DFT results

Formula	Symmetry	Case	Theory	Theoretical E_gap [eV]	experimental value
monoclinic HfGeSiN4	#6	-	LDA	1.85	-
monoclinic ScIn3Ga2N6	#8	-	BLYP	0.90	-
BaPbSn2O6	Amm2	-4.5% biaxial strain in the (100) plane, other dimensions held	PBEsol	2.09	-
Sn4S2TeSe	Pm	at 6 GPa	HSE06	0.36	-
PbSe	Cmcm	-	r2SCAN	1.11	PbSe (Fm-3m): band gap 0.28 eV (direct)
rhombohedral ordered In0.5Ga0.5AlO3	#146	-1.2% (0001) biaxial strain	PBE+D3(BJ)	3.02	-
monoclinic Y3Sc2AlN6	#8	+1.6% biaxial strain parallel to (100), zero out-of-plane strain	PBEsol	0.24	-
Nb2TiHfO8	Pmmm	-	PBE	0.00	-
tetragonal Cu2ZnSnO4	#99	-	PBE+D3(BJ)+U	0.00	-
orthorhombic ordered In0.75Ga0.25Te0.5Se0.5	#22	uniaxial strain ∥ [001]: -1%	rev-vdW-DF2	0.00	-
YGa2N3	P-3m1	-	PBEsol	1.06	-
monoclinic Cu2OSe	#5	-	HSE06	0.00	-
rhombohedral Li4In2PbSn	#166	-	PBE	0.00	-
trigonal PbGe2S3	#164	-	PBE0	1.02	-
ordered Ta0.5Nb0.5SeSI2	-	two-dimensional crystal	HSE06@PBE	2.15	-
hexagonal Ce2NiSi3	#187	uniaxial strain ∥ [11-20]: +3%	revTPSS	0.00	-
tetragonal CoNi4Si10	#87	shear strain of +4.5% between the [001] and [100] directions	LDA	0.00	-
tetragonal ordered Cs0.5Rb0.5Cl	#123	-	rSCAN	5.66	-
Ti2RuIrO8	Cmm2	-	revTPSS	0.00	-
MoAsBr	P-6m2	-	PBEsol	0.00	-
monoclinic ordered PdGe0.4Si0.6	#12	under an applied pressure of 4 GPa	PBE	0.00	-
wurtzite Si0.5Ge0.5	-	+2.4% (11-20) biaxial strain	GFN1-xTB (tight binding)	0.35	Si0.5Ge0.5 (alloy, amorphous): optical gap 1.43 eV (film, hydrogenated a-Si,Ge:H, about 50 at.% Ge, magnetron sputtered, Tauc plot)
monoclinic CoV2S2Se2	#8	+1% biaxial strain parallel to (001), zero out-of-plane strain	WC	0.00	-
trigonal ordered MoSe1.5Te0.5	#156	-1% (0001) biaxial strain	HSE06	1.06	MoSe1.5Te0.5 (alloy, P63/mmc): optical gap 1.42 eV (1 layer, photoluminescence peak)
Li6S2HI	C2	+3% biaxial strain in the (001) plane, other dimensions held	HSE06@PBE	4.08	-
rhombohedral GaAlO3	#155	uniaxial strain ∥ [0001]: +2.4%	HSE06@PBE	5.34	GaAlO3 (alloy, R-3c): band gap 6.45 eV (film, XPS energy-loss onset)
Al2AsSbO8	P222	-	PBE+D3(BJ)	2.50	-
B1 potassium iodide	-	-	B3PW91	5.33	band gap 6.34 eV
HfPbSi2O8	I-4m2	-	PBE	1.12	-
GaI3O9	P63	on the lattice of AlI3O9	HSE03	4.11	unstrained GaI3O9 (P63): optical gap 3.94 eV (at an unstated temperature, by optical measurement)
hexagonal InAlO3	#194	-	GW (G₀W₀@PBE)	4.08	-
rhombohedral Hg2Cd5S6Te	#160	with the lattice vectors of Hg2Zn5S6Te	PBEsol	0.00	-